Crystal, Space group, System, Theory, Remark, Result, lab value
TaSi, P63/mmc, "(0001) face, 4.9 Å film", PBEsol, -, WF 4.91 eV, -
tantalum digermanide (TaGe2), P3212, -, optB88-vdW, -, DOS within ~0.4 eV of E_F 0.320 states/eV per atom, -
Zr2TiN3, I4/mmm, "point defect Bi_Zr, 1 in 10", PBE, -, cell length a 3.220 angstrom; c 13.62 angstrom; average distance from the dopant site to its 6 nearest neighbors 2.386 angstrom; ΔV_atom/V_atom 2.899 %, -
Th2Cu, I4/mcm, -, PBEsol, -, volume per atom 24.4 A^3/atom, volume 26.00 Å³/atom (diffraction)
Sr2HfSnO6, I4/m, "point defect Ga_Sn, 1 in 4", PBEsol, doubtful, net spin magnetic moment per cell 0.000 μB; max. atomic spin moment m_s 0.000 μB, -
Si3CGe2, P3m1, -, LDA, -, cell length a 3.611 angstrom; c 9.030 angstrom, -
rhombohedral antimony selenide, R-3m, "two-dimensional crystal, 2 layers", PBE+D3(BJ), -, cleavage energy E_cl 0.43 J/m^2, -
TlCl, Fm-3m, -, r2SCAN, -, computed largest E_g near the Fermi energy 2.873 eV; computed gap between the highest occupied and lowest unoccupied levels 2.873 eV, "TlCl (Pm-3m): band gap 3.2 eV (single crystal, luminescence excitation spectra)"